Calculated properties

arsenic trisulfide (As₂S₃) (C2/m), at the lattice parameters of As₂Se₃ by r²SCAN+rVV10 => frequency of the lowest Γ-point optical mode (negative values denote imaginary frequencies) -73.65 1/cm
manganese phosphorus trisulfide (MnPS₃) (C2/m), biaxially strained by +1.6% in the (001) plane by rev-vdW-DF2 => d_max from P to its first coordination shell 2.203 Å, εzz (z normal to the (001) plane) -0.639 %
In4Sb3As (P-43m) by RPBE => computed band gap Eg 0.0 eV
Bi2SbGaTe6 (Cm), +0.75% biaxial strain in the (100) plane by r²SCAN+rVV10 (remark: doubtful) => DOS near EF (about ±0.2 eV) 0.090 states/eV per atom
SiGa (P63/mmc) by LDA+SOC (remark: doubtful: it includes the strain energy of another functional's geometry) => formation enthalpy 0.3 eV atom⁻¹
FeSi-type cobalt monogermanide by r²SCAN => computed band gap Eg 0.0 eV; vs experiment: band gap = 0 eV (metallic, no gap)
CsCuCl3 (C2221), +1% biaxial strain in the (001) plane, other dimensions held by BLYP+D3 (remark: doubtful: the gap is so narrow that the bands may be inverted) => harmonic average of the effective mass of holes over crystal directions 2.239 mₑ
ScInN2 (R-3m) by HSE => computed band gap Eg 2.2 eV
CoAg3Cu2 (P4mm), at 1.5 GPa by GGA-PBE => DOS near EF (about ±0.2 eV) 0.729 states/eV per atom, spin polarisation of the electronic states near the Fermi level -58.08 %, maximum atom-resolved spin moment 1.641 Bohr magnetons
InGa₃As₂Sb₂ (Amm2) by GGA-PBE => formation enthalpy -0.2 eV atom⁻¹
SnGeSi14 (P-42m), +1.6% biaxial strain in the (001) plane by GGA-PBE => a 5.643 Å, cell length c 10.97 Å, mass per unit volume 2.778 g cm⁻³, avg. NN distance rNN 2.407 Å, shortest Si–neighbor distance in the first coordination shell 2.385 Å, d_max from Si to its first coordination shell 2.564 Å
Sr₂ZrSnO₆ (P4/mmm) by rigid-ion Morse (force field) => cell volume per atom 14 Å³ per atom